Within DFT-r2SCAN, Cs2BaCd2Se4 [C2/m, monoclinic] (ε_[100] = +2.4%, uniaxial) is found to have a lattice parameter a of 17.86 angstrom, a cell parameter along the b axis of 4.519 angstrom, a unit-cell edge length c of 8.709 angstrom, a ρ_calc of 4.785 g cm⁻³, an average nearest-neighbor distance ⟨dNN⟩ of 2.949 angstrom and a min. Ba–1NN distance of 3.246 angstrom. Within DFT-HSE06, SnZrBr6 [R-3, rhombohedral] is found to have a lattice parameter a of 6.990 angstrom, a unit-cell edge length c of 19.09 angstrom, a ρ_calc of 4.252 g cm⁻³ and an average nearest-neighbor distance ⟨dNN⟩ of 2.676 angstrom. Within DFT-r2SCAN, PbB2ZrO6 [R-3, rhombohedral] is found to have a lattice parameter a of 5.080 angstrom, a unit-cell edge length c of 16.66 angstrom, a ρ_calc of 5.565 g cm⁻³, an average nearest-neighbor distance ⟨dNN⟩ of 1.570 angstrom and an average O nearest-neighbor distance of 1.374 angstrom. Within DFT-r2SCAN, FeB-type manganese monoboride (biaxially strained by +2% in the (100) plane) is found to have a lattice parameter a of 5.397 angstrom, a cell parameter along the b axis of 3.016 angstrom, a unit-cell edge length c of 4.189 angstrom, a ρ_calc of 6.405 g cm⁻³, an average nearest-neighbor distance ⟨dNN⟩ of 1.998 angstrom and a min. Mn–1NN distance of 2.174 angstrom. In the lab, MnB (Pnma) shows a = 5.539, b = 2.962, c = 4.127 Å (single crystal, 295 K, single-crystal X-ray diffraction, on the paper's own axes). In the lab, unstrained MnB (Pnma) shows a density of 6.2 g/cm³ (288 K). MgCd2HgS4 [Pm] (-1.2% uniaxial strain along [001]) was studied in DFT-r2SCAN, where its lattice parameter a equals 6.742 angstrom, its cell parameter along the b axis equals 4.166 angstrom, its unit-cell edge length c equals 7.051 angstrom, its ρ_calc equals 4.846 g cm⁻³, its average nearest-neighbor distance ⟨dNN⟩ equals 2.496 angstrom and its min. Mg–1NN distance equals 2.451 angstrom. Within r2SCAN+D3(BJ), NiTe [R-3m] (-1% uniaxial strain along [1-100]) is found to have a lattice parameter a of 3.790 angstrom, a unit-cell edge length c of 19.91 angstrom, a ρ_calc of 7.447 g cm⁻³, an average nearest-neighbor distance ⟨dNN⟩ of 2.465 angstrom, a min. Te–1NN distance of 2.465 angstrom and a longest Te bond length in the first coordination shell of 2.519 angstrom. As measured, unstrained NiTe (NiAs type, P63/mmc) has a density of 8.5 g/cm³ (X-ray density, X-ray powder diffraction). CdZnTe2 [Pmm2, orthorhombic] (biaxially strained by +1% in the (001) plane) was studied in DFT-HSE06, where its lattice parameter a equals 4.523 angstrom, its cell parameter along the b axis equals 4.523 angstrom, its unit-cell edge length c equals 18.96 angstrom, its ρ_calc equals 5.559 g cm⁻³, its average nearest-neighbor distance ⟨dNN⟩ equals 2.737 angstrom and its min. Te–1NN distance equals 2.691 angstrom. Ga2S2Te [Cc, monoclinic] (ε_[100] = +1.5%, uniaxial) was studied in DFT-HSE06, where its lattice parameter a equals 11.81 angstrom, its cell parameter along the b axis equals 7.068 angstrom, its unit-cell edge length c equals 7.507 angstrom, its ρ_calc equals 4.129 g cm⁻³, its longest S bond length in the first coordination shell equals 2.373 angstrom and its mean ε_trans equals -0.250 %. CsLiSnBr4Cl2 [C2, monoclinic] (biaxially strained by -2% in the (001) plane) was studied in DFT-HSE06, where its lattice parameter a equals 6.684 angstrom, its cell parameter along the b axis equals 11.76 angstrom, its unit-cell edge length c equals 8.187 angstrom, its ρ_calc equals 3.352 g cm⁻³, its average nearest-neighbor distance ⟨dNN⟩ equals 2.641 angstrom and its min. Br–1NN distance equals 2.605 angstrom. Within DFT-HSE06, CdZn2Se3 [P3m1] (at 4.5 GPa) is found to have a lattice parameter a of 4.027 angstrom, a unit-cell edge length c of 9.986 angstrom, a ρ_calc of 5.684 g cm⁻³, an average nearest-neighbor distance ⟨dNN⟩ of 2.443 angstrom, a min. Se–1NN distance of 2.408 angstrom and a longest Se bond length in the first coordination shell of 2.583 angstrom. Within DFT-r2SCAN, Pb4SSe2Te [P2/m, monoclinic] is found to have a lattice parameter a of 7.622 angstrom, a cell parameter along the b axis of 4.402 angstrom, a unit-cell edge length c of 7.624 angstrom, a ρ_calc of 7.896 g cm⁻³, an average nearest-neighbor distance ⟨dNN⟩ of 3.079 angstrom and a conventional-cell β of 109.5 degrees. Sc2Zr2FeRuCo2 [I4mm] (-1.2% biaxial strain in the (001) plane) was studied in DFT-r2SCAN, where its lattice parameter a equals 4.438 angstrom, its unit-cell edge length c equals 12.64 angstrom, its ρ_calc equals 7.297 g cm⁻³, its average nearest-neighbor distance ⟨dNN⟩ equals 2.709 angstrom, its min. Sc–1NN distance equals 2.732 angstrom and its longest Sc bond length in the first coordination shell equals 3.175 angstrom. Sr3Ag2Mg2P4 [P-3m1] was studied in DFT-r2SCAN, where its lattice parameter a equals 4.365 angstrom, its unit-cell edge length c equals 15.57 angstrom, its ρ_calc equals 4.208 g cm⁻³, its average nearest-neighbor distance ⟨dNN⟩ equals 2.743 angstrom, its min. Sr–1NN distance equals 3.163 angstrom and its longest Sr bond length in the first coordination shell equals 3.671 angstrom. AgGa2AsSe2 [I-4m2, tetragonal] was studied in DFT-r2SCAN, where its lattice parameter a equals 3.987 angstrom, its unit-cell edge length c equals 18.29 angstrom, its ρ_calc equals 5.485 g cm⁻³ and its average nearest-neighbor distance ⟨dNN⟩ equals 2.478 angstrom. AgSO4 (silver(II) sulphate) [I-4, tetragonal] was studied in DFT-r2SCAN, where its lattice parameter a equals 5.892 angstrom, its ρ_calc equals 4.165 g cm⁻³ and its average nearest-neighbor distance ⟨dNN⟩ equals 1.600 angstrom. Within DFT-r2SCAN, GaAl5N4P2 [P3m1, trigonal] is found to have a lattice parameter a of 3.338 angstrom, a unit-cell edge length c of 16.52 angstrom, a ρ_calc of 3.360 g cm⁻³ and an average nearest-neighbor distance ⟨dNN⟩ of 1.977 angstrom.